With r2SCAN, we obtain for cerium copper germanide (CeCuGe) (P6$_3$/mmc) a volume of 21.2 Å³/atom. In experiments on it, the volume is 21.28 Å³/atom (diffraction).
Calculations on Sr2ZnO2Cl2 (I4/mmm) with SevenNet-l3i5 (machine-learned potential) yield a volume of 18.6 Å³/atom.
Calculations on ordered Rb$_{0.5}$Cs$_{0.5}$NaSe$_{0.5}$S$_{0.5}$ (Imm2) with PBEsol yield a volume of 30.0 Å³/atom.
With PBEsol, we obtain for intermetallic Al$_2$Zr$_2$Zn (I4/mmm) a volume of 17.8 Å³/atom.
Calculations on BaPdAgSnGe (Imm2) with PBEsol yield a volume of 23.2 Å³/atom.
With SCAN+rVV10, we obtain for aluminum selenide (Al$_2$Se$_5$) (C2/m) (-1% uniaxial deformation along [010]) a volume of 24.9 Å³/atom.
With rVV10, we obtain for MnS2 (R-3m) (+1.2% biaxial strain in the (0001) plane) a volume of 20.2 Å³/atom. Experiment gives unstrained MnS2 (Pa-3) a volume of 18.76 Å³/atom (diffraction).
With r2SCAN, we obtain for Rb$_2$PBr$_5$ (I4mm) a volume of 35.8 Å³/atom.
Calculations on HfTiN$_2$O (I4mm) (ε$_{biax}$ = +0.8% in the (110) plane) with PBEsol yield a volume of 15.7 Å³/atom.
Calculations on copper mercury tin sulfide (Cu$_2$HgSnS$_4$) (I$\bar{4}$2m) with AM05 yield a volume of 21.1 Å³/atom.
With PBEsol, we obtain for intermetallic Fe$_2$CuAl$_3$ (P4/mmm) a volume of 11.9 Å³/atom.
With PBEsol, we obtain for ordered Mg$_{0.5}$Cd$_{0.25}$Zn$_{0.25}$Te (P$\bar{4}$m2) (at 1.5 GPa) a volume of 31.1 Å³/atom.
Calculations on H2CdO2 (Cm) (+2% biaxial strain in the (001) plane) with r2SCAN yield a volume of 10.1 Å³/atom. When unstrained H2CdO2 (Cm) is measured, the volume is 9.85 Å³/atom (diffraction).
Calculations on barium copper arsenide (BaCu$_4$As$_2$) (Cmmm) (at 10 GPa) with PET-OMAD-S (machine-learned potential) yield a volume of 15.9 Å³/atom. In the lab, BaCu4As2 (R-3m) at ambient pressure shows a volume of 18.09 Å³/atom (diffraction).
With SCAN, we obtain for intermetallic ZrAuIn$_2$ (P4/mmm) a volume of 20.2 Å³/atom.
With rev-vdW-DF2, we obtain for Se (P3121) a volume of 25.2 Å³/atom. In the lab, it shows a volume of 26.10 Å³/atom (diffraction).
Calculations on calcium rhodium arsenide (Ca$_2$Rh$_3$As) (R$\bar{3}$m) (ε$_{biax}$ = +1% in the (0001) plane) with PET-OMAD-S (machine-learned potential) yield a volume of 17.4 Å³/atom.
Calculations on magnesium zirconium oxide (Mg$_2$ZrO$_4$) (Pbam) with PBEsol yield a volume of 11.4 Å³/atom.
With r2SCAN+D3(BJ), we obtain for CdTe (cadmium telluride) (Pmmn) a volume of 34.4 Å³/atom. As measured, CdTe (F-43m) has a volume of 34.01 Å³/atom (diffraction).
Calculations on intermetallic TiTa$_2$Mn (P4/mmm) with LDA yield a volume of 14.9 Å³/atom.
Calculations on Fe$_3$Se$_4$ (triiron tetraselenide) (Fd$\bar{3}$m) with PBEsol (remark: not the ground state) yield a volume of 16.8 Å³/atom. Measurements on Fe3Se4 (C2/m) find a volume of 17.70 Å³/atom (diffraction).
Calculations on YSi$_2$TaO$_8$ (I$\bar{4}$m2) with r2SCAN yield a volume of 11.0 Å³/atom.
With r2SCAN+D3(BJ), we obtain for BaMgPH (P6$_3$mc) a volume of 22.7 Å³/atom.
With PET-MAD-S 1.6 (machine-learned potential), we obtain for ordered CuBS$_{0.5}$TeSe$_{0.5}$ (C2) a volume of 18.4 Å³/atom.
Calculations on ordered Sr$_{0.5}$Ca$_{0.5}$S (R$\bar{3}$m) (ε$_{biax}$ = +2% in the (10$\bar{1}$0) plane) with AM05 yield a volume of 25.5 Å³/atom.
With HISS, we obtain for barium calcium niobium oxide (Ba$_2$CaNbO$_6$) (C2/m) (-1.5% uniaxial deformation along [100]) a volume of 15.1 Å³/atom.
With BEEF-vdW, we obtain for LaFeC (P4/nmm) a volume of 17.2 Å³/atom.
Calculations on ordered ZrI$_{0.5}$Cl$_{0.5}$Br$_2$ (Pm) with HSE06+D3(BJ) yield a volume of 30.4 Å³/atom.
With HSE06, we obtain for ordered Cd$_{0.2}$Zn$_{0.8}$S$_{0.2}$Te$_{0.8}$ (I$\bar{4}$) a volume of 28.0 Å³/atom.
With SCAN, we obtain for Sb$_2$Al$_3$P$_5$ (I$\bar{4}$m2) (at 3 GPa) a volume of 22.4 Å³/atom.
With r2SCAN+rVV10, we obtain for titanium platinum phosphide (TiPt$_5$P) (P4/mmm) a volume of 15.1 Å³/atom.
With PET-MAD-S 1.6 (machine-learned potential), we obtain for Hf$_2$N$_2$Te (Immm) a volume of 19.2 Å³/atom.